First-principles data

Within vdW-DF-cx, trigonal Mo4 Nb2 Ti3 [#164] is found to have a volume of 16 Å³ per atom. Within r2SCAN+D3(BJ), HP1-silicon(IV) sulfide [#14] (-2.4% uniaxial strain along [001]) is found to have a volume of 23 Å³ per atom. Experimentally, unstrained SiS2 (I-42d) has a volume of 21.34 Å³/atom (diffraction). Within HSE, hexagonal SrO (strontium monoxide) [#194] (+1% biaxial strain in the (11-20) plane) is found to have a volume of 17 Å³ per atom. Experimentally, unstrained SrO (Fm-3m) has a volume of 17.01 Å³/atom (diffraction). Within r²SCAN, tetragonal Ag2 Ba1 F2 Pb1 Te2 [#99] is found to have a volume of 24 Å³ per atom. orthorhombic Co1 In2 [#70] (+0.75% uniaxial strain along [001]) was studied in r²SCAN, where its volume equals 18 Å³ per atom. Measurements on unstrained Co1 In2 (Fddd) find a volume of 18.46 Å³/atom (diffraction). Within HSE, cubic Ca1 La2 O4 [#227] is found to have a volume of 19 Å³ per atom. MgSc2Fe [P4/mmm] was studied in SevenNet-0 (machine-learned potential), where its volume equals 20 Å³ per atom. L12 PtCu3 (+2% biaxial strain in the (110) plane) was studied in GGA-PBEsol, where its volume equals 13 Å³ per atom. Within DFT-LDA, triclinic Ag2 Ba1 Se3 Sn1 Te1 [#1] (-2% biaxial strain in the (001) plane) is found to have a volume of 27 Å³ per atom. Within r²SCAN, trigonal CdO (cadmium monoxide) [#156] is found to have a volume of 17 Å³ per atom. In the lab, CdO (Fm-3m) shows a volume of 12.94 Å³/atom (diffraction). trigonal N2 Nb1 Ta1 [#156] was studied in GGA-PBEsol, where its volume equals 13 Å³ per atom. tetragonal Ca2 Ni2 O5 [#123] (+3.6% biaxial strain in the (110) plane) was studied in HSE, where its volume equals 12 Å³ per atom.